First-principles data

Q: What does revTPSS give for a sheet of InSbSeTe2 (remark: doubtful)?
A: The conduction band minimum below the vacuum level is 4.3 eV.

Task: estimate the GGA-PBEsol result for CoPtCu (space group P3m1) (-1.6% equibiaxial strain in (0001)).
Answer: V/N 12 Å³ per atom

Q: What does GGA-PBEsol give for a 2D form of InSbTe₃ (remark: doubtful)?
A: The conduction band minimum below the vacuum level is 4.6 eV.

Task: estimate the GGA-PBEsol result for YBiIn₂O₆ (space group P-3m1) (remark: without LO-TO splitting).
Answer: top zone-centre optical mode 610 1/cm

Task: estimate the PBEsol0 result for HfZr₃O₈ (space group P-4m2).
Answer: calculated band gap 6.5 eV

When Cu3TaSe4 (P-43m) is measured, a = 5.664 Å (powder).
Q: What does GGA-PBE give for sulvanite-type copper tantalum selenide?
A: The lattice parameter a is 5.738 Å, the ρ_calc is 6.044 g/cm³ and the ⟨dNN⟩ is 2.466 Å.

Task: estimate the GGA-PBE result for Pb₆SSe₄Te (space group P-6m2).
Answer: hole effective mass mh* harmonically averaged over directions 0.381 m₀

Task: estimate the r²SCAN result for ScPb2BiO6 (space group Amm2) (on the lattice of ScPb2TaO6).
Answer: ⟨dNN⟩ 2.109 Å and average nearest-neighbor distance at the 6-coordinate Bi site 2.061 Å

In experiments on InSb (sphalerite, F-43m), the band gap is 0.17 eV (300 K, direct).
Task: estimate the DFT-LDA result for B2 indium monoantimonide.
Answer: calculated band gap 0.0 eV

Task: estimate the GGA-PBEsol result for Sr₂HfTiO₆ (space group Amm2).
Answer: softest optical mode frequency at q = 0 (negative if unstable) 72.34 1/cm

Q: What does PET-OMAD-S (machine-learned potential) give for Hf₃ZrTa₂N₆ (space group C2) (remark: without LO-TO splitting)?
A: The top zone-centre optical mode is 650 1/cm.

Task: estimate the HSE result for CdHgSTe (space group P3m1) (+2% equibiaxial strain in (0001)).
Answer: calculated band gap 0.0 eV

Task: estimate the HSE06@PBE result for Pb₂Bi₂Se₅ (space group P-3m1).
Answer: calculated minimum direct band gap 0.787 eV

Task: estimate the rSCAN result for NaCl-type scandium monobismuthide.
Answer: mean density of states in a window of roughly ±0.2 eV centred on EF 0.158 states/eV per atom and avg. Fermi velocity vF 6.237 10⁵ m/s

Q: What does PBE+U give for Ba₂InVO₆ (space group P-3m1)?
A: The magnetic moment per atom is 0.0 Bohr magnetons per atom.

Task: estimate the HSE result for a sheet of WS2 (+1% uniaxial strain along a shortest lattice vector, other dimensions held).
Answer: ionization potential 6.1 eV

Task: estimate the AM05 result for chromium monosilicide (space group Pm-3m).
Answer: mean density of states in a window of roughly ±0.2 eV centred on EF 1.188 states/eV per atom, avg. Fermi velocity vF 3.386 10⁵ m/s, spin polarisation of the electronic states near the Fermi level -9.36 %, largest local magnetic moment (spin contribution) 0.691 μB and energy difference ΔE with respect to the P213 phase 234.2 meV atom⁻¹

Q: What does GGA-PBEsol give for Fe₄RhCo₃ (space group P4/mmm) (under 3 GPa)?
A: The lattice parameter a is 3.996 Å, the cell parameter along the c axis is 5.705 Å, the ρ_calc is 9.172 g/cm³, the ⟨dNN⟩ is 2.438 Å, the shortest Fe–neighbor distance in the first coordination shell is 2.420 Å and the longest Fe–X distance (X = first-shell neighbor) is 2.973 Å.

Q: What does GGA-PBE give for YCo₆Ge₆ (space group P6/mmm) (constrained to the ScCo₆Ge₆ lattice)?
A: The ⟨dNN⟩ is 2.443 Å and the average nearest-neighbor distance at the 20-coordinate Y site is 3.058 Å.

Q: What does GGA-PBEsol give for Mn₃Cu₃ZnAl₅ (space group P4mm) ([100] axis strained by +1.6%, remaining dimensions unchanged)?
A: The ⟨dNN⟩ is 2.567 Å, the shortest Mn–neighbor distance in the first coordination shell is 2.555 Å and the longest Mn–X distance (X = first-shell neighbor) is 2.819 Å.

Task: estimate the GFN1-xTB (tight binding) result for SnGe₇ (space group P-43m).
Answer: V/N 25 Å³ per atom

Q: What does TASK give for TiNiGe (space group F-43m) (constrained to the TiNiSn lattice)?
A: The largest local magnetic moment (spin contribution) is 0.000 μB.

Q: What does r²SCAN give for Cs₃LuBr₆ (space group Fm-3m)?
A: The calculated band gap is 4.8 eV.

Q: What does GGA-PBEsol give for Ru₄SiGe₃ (space group R3) (constrained to the Co₄SiGe₃ lattice)?
A: The GH is 172.5 GPa, the E_VRH is 461.1 GPa, the single-crystal elastic constant C11 is 715.6 GPa, the single-crystal elastic constant C12 is 353.9 GPa and the single-crystal elastic constant C13 is 345.3 GPa.

Q: What does LAK give for LiAgCS₃ (space group Cc) (remark: doubtful: it includes the strain energy of another functional's geometry)?
A: The enthalpy of formation is -0.3 eV atom⁻¹.

Measurements on SrTiO3 (cubic, Pm-3m) find a formation enthalpy of -1670.7 kJ/mol (298 K).
Q: What does GGA-PBEsol give for strontium titanium oxide (space group P6₃/mmc) (remark: doubtful: it includes the strain energy of another functional's geometry)?
A: The enthalpy of formation is -3.2 eV atom⁻¹.

Q: What does PBE+U give for Ni₂Ga₄O₉ (space group Pbam)?
A: The enthalpy of formation is -1.6 eV atom⁻¹.

Q: What does SevenNet-l3i5 (machine-learned potential) give for TaNb₃Co₈ (space group R3m)?
A: The enthalpy of formation is -0.2 eV atom⁻¹.

Q: What does HSE06@PBE give for Mg₄SeTe₃ (space group P3m1) (-1.5% equibiaxial strain in (0001), other strain components zero)?
A: The calculated minimum direct band gap is 2.922 eV.

Q: What does DFT-LDA give for Ni₃Bi₄ (space group C2/m)?
A: The mean density of states in a window of roughly ±0.2 eV centred on EF is 0.512 states/eV per atom.

Task: estimate the PET-OMAD-S (machine-learned potential) result for HfTa₃C₄ (space group Pm-3m) (remark: without LO-TO splitting).
Answer: top zone-centre optical mode 658 1/cm

Measurements on ZrTiO4 (alloy, Pbcn) find a band gap of 3.65 eV (diffuse reflectance at room temperature).
Q: What does GW (G0W0@PBE) give for ZrTiO4 (space group I-4m2)?
A: The calculated minimum direct band gap is 4.158 eV.